Calculated properties

When beta-calcium nitride is calculated with HSE, the computed smallest valence-to-conduction band separation at the same k-point is 1.84 eV. In experiments on Ca3N2 (α, anti-bixbyite, Ia-3), the band gap is 1.55 eV.

We ran HSE on In3AlP4 [P-43m] and found that its computed smallest valence-to-conduction band separation at the same k-point is 2.02 eV and its computed electronic band gap Eg with SOC included is 1.99 eV. Experimentally, In3AlP4 (alloy, P63mc) has a band gap of 2.05 eV (nanostructure, 300 K, cathodoluminescence).

We ran HSE on Cs2NaAsO3 [P213] and found that its computed smallest valence-to-conduction band separation at the same k-point is 3.78 eV.

We ran HSE on MgO6PdY2 [P21/c, no. 14] and found that its computed smallest valence-to-conduction band separation at the same k-point is 3.48 eV.

We ran HSE on lanthanum rhodate [Pnma, no. 62] and found that its computed smallest valence-to-conduction band separation at the same k-point is 2.16 eV and its computed electronic band gap Eg with SOC included is 2.14 eV. As measured, LaRhO3 (Pnma) has a band gap of 1.35 eV and a band gap of 1.6 eV.

We ran HSE on NaSr4SnSe3S [Pmmn] and found that its computed smallest valence-to-conduction band separation at the same k-point is 1.42 eV and its computed electronic band gap Eg with SOC included is 1.03 eV.

When rhodium vanadate [Cmcm, no. 63] is calculated with HSE, the computed smallest valence-to-conduction band separation at the same k-point is 2.40 eV, the density ρ is 5.03 g/cm3 and the E_compound − E_competing phases is -52 meV/atom.

When ClF3Ge2 [P213, no. 198] is calculated with HSE, the computed smallest valence-to-conduction band separation at the same k-point is 5.03 eV and the computed electronic band gap Eg with SOC included is 4.92 eV.

We ran HSE on N4OSiThY2 [I4/mcm, no. 140] and found that its computed smallest valence-to-conduction band separation at the same k-point is 3.04 eV and its computed electronic band gap Eg with SOC included is 3.05 eV.

We ran HSE06+D3 on Hg2Te3Zn [Cc, no. 9] and found that its computed smallest valence-to-conduction band separation at the same k-point is 0.77 eV, its computed electronic band gap Eg with SOC included is 0.48 eV, its density ρ is 7.51 g/cm3 and its E_compound − E_competing phases is 3 meV/atom.

We ran HSE on Na2Si2O5 [P2/c] and found that its computed smallest valence-to-conduction band separation at the same k-point is 6.47 eV.

When AuInO2 [R-3m, no. 166] is calculated with HSE, the computed smallest valence-to-conduction band separation at the same k-point is 2.52 eV and the computed electronic band gap Eg with SOC included is 0.96 eV.

When La2O6W [P-62c, no. 190] is calculated with r²SCAN+U, the computed smallest valence-to-conduction band separation at the same k-point is 3.68 eV.

When Au4Sb4P8IF47 [P1] is calculated with HSE06+D3, the computed smallest valence-to-conduction band separation at the same k-point is 4.07 eV, the computed electronic band gap Eg with SOC included is 3.96 eV and the density ρ is 3.92 g/cm3.

We ran HSE on BeSe2Zn [I-42d, no. 122] and found that its computed smallest valence-to-conduction band separation at the same k-point is 3.61 eV and its computed electronic band gap Eg with SOC included is 3.47 eV.

When O12Sb5Sc3 [I-43m, no. 217] is calculated with HSE, the computed smallest valence-to-conduction band separation at the same k-point is 4.13 eV.

We ran HSE on thallium niobate [P1, no. 1] and found that its computed smallest valence-to-conduction band separation at the same k-point is 1.98 eV.

When I3InMg [Pnma, no. 62] is calculated with HSE, the computed smallest valence-to-conduction band separation at the same k-point is 3.24 eV and the computed electronic band gap Eg with SOC included is 2.52 eV.

When LaO24Sb2W4Y5 [P2, no. 3] is calculated with HSE, the computed smallest valence-to-conduction band separation at the same k-point is 2.83 eV.

When Al3BaLiN4 [I4/m, no. 87] is calculated with HSE, the computed smallest valence-to-conduction band separation at the same k-point is 3.55 eV.

When LiInSn2Sb4 [I-42m] is calculated with HSE, the computed smallest valence-to-conduction band separation at the same k-point is 0.37 eV.

When aluminum selenide [Imm2, no. 44] is calculated with HSE, the computed smallest valence-to-conduction band separation at the same k-point is 2.46 eV, the density ρ is 3.79 g/cm3 and the E_compound − E_competing phases is 21 meV/atom. Measurements on Al2Se3 (defect wurtzite, P63mc) find a band gap of 3.1 eV (300 K). Measurements on Al2Se3 (α) find a density of 3.9 g/cm³ (300 K).

When MgHfO3 [R3c] is calculated with PBE0, the computed smallest valence-to-conduction band separation at the same k-point is 7.66 eV, the computed electronic band gap Eg with SOC included is 7.62 eV, the density ρ is 7.32 g/cm3 and the E_compound − E_competing phases is 30 meV/atom.

We ran r²SCAN+U+rVV10 on Cs2W2O7 [P-1] and found that its computed smallest valence-to-conduction band separation at the same k-point is 3.59 eV.